r²SCAN run on Ru2Ra2O7 [R-3m] finished: calculated energy band gap = 0.00 eV
PBE0 run on 4H-strontium manganese trioxide finished: calculated energy band gap = 4.36 eV; vs experiment: SrMnO3 (4H hexagonal perovskite, P63/mmc): band gap 2.5 eV (film, UV-Vis transmission)
HSE06 run on Bi10Se3 [R-3m] finished: calculated energy band gap = 0.00 eV
r2SCAN+rVV10 run on GaAg2BSe4 [P1] finished: calculated energy band gap = 1.49 eV
r²SCAN run on K2In7 [P-3m1] finished: calculated energy band gap = 0.00 eV
GW (G₀W₀@r2SCAN) run on P2O3F4 [Cmcm] finished: calculated energy band gap = 10.87 eV
HSE06 run on ordered Hg0.25Zn0.75Te [Pmn21] finished: calculated energy band gap = 1.57 eV
HSE06 run on C2S7Cl6 [P-1] finished: calculated energy band gap = 3.88 eV
HSE06 run on Zn5Al2S8 [I-4m2] finished: calculated energy band gap = 3.55 eV
r²SCAN run on GaInZn2O5 [P63/mmc] finished: calculated energy band gap = 1.82 eV; vs experiment: band gap 3.23 eV (powder, optical gap)
G0W0 with spin-orbit coupling run on monoclinic arsenic(III) selenide finished: calculated energy band gap = 2.17 eV; vs experiment: band gap 2.1 eV (crystalline)
DD-r2SCANH run on Al2CS [I-42d] finished: calculated energy band gap = 3.00 eV
HSE06 run on delafossite CuGaO2 [R-3m] finished: calculated energy band gap = 2.45 eV; vs experiment: band gap 2.55 eV (powder, optical absorption)
HSE06 run on MgHgSi2As4 [I-4] finished: calculated energy band gap = 1.55 eV
DD-RSH-CAM with spin-orbit coupling run on MoZrO5 [C2/c] finished: calculated energy band gap = 5.29 eV
HSE06 run on barium tetrafluoroborate [C2/m] finished: calculated energy band gap = 10.63 eV